First-principles data

1. MgZnSSe in #156: SevenNet-0 (machine-learned potential) mean atomic volume 23.4 Å^3/atom
2. TiWRu2 in #123, -4.5% equibiaxial strain in (001): r²SCAN mean atomic volume 14.1 Å^3/atom
3. Ga3P2Sb in #156: MACE-MPA-0 (machine-learned potential) mean atomic volume 23.6 Å^3/atom
4. auricupride (AuCu3), -1.6% equibiaxial strain in (001): PET-OMat-S (machine-learned potential) mean atomic volume 13.3 Å^3/atom; vs experiment: unstrained AuCu3 (Pm-3m): volume = 13.08 Å³/atom (diffraction)
5. CdZn3O4 in #8: GGA-PBEsol mean atomic volume 12.9 Å^3/atom
6. chalcopyrite CuGaTe2: PET-OMAD-S (machine-learned potential) mean atomic volume 26.9 Å^3/atom
7. BaPbTi2O6 in #25, -1.5% equibiaxial strain in (100): r²SCAN (remark: doubtful: it relaxed to a cell whose proportions differ from the given one's by over 8%) mean atomic volume 12.7 Å^3/atom
8. NaInCl4 in R-3m: PET-MAD-S 1.6 (machine-learned potential) mean atomic volume 24.0 Å^3/atom
9. stannite-type Cu2ZnGeS4: SevenNet-0 (machine-learned potential) mean atomic volume 19.1 Å^3/atom
10. InAl3As4 in #160: CHGNet 0.3.0 (machine-learned potential) mean atomic volume 24.9 Å^3/atom
11. CuGaSe2 in #141: MACE-MPA-0 (machine-learned potential) mean atomic volume 18.9 Å^3/atom; vs experiment: CuGaSe2 (I-42d): volume = 21.76 Å³/atom (293 K, diffraction)
12. WRuIr2 in #25, +2% uniaxial deformation along [001]: CHGNet 0.3.0 (machine-learned potential) mean atomic volume 14.8 Å^3/atom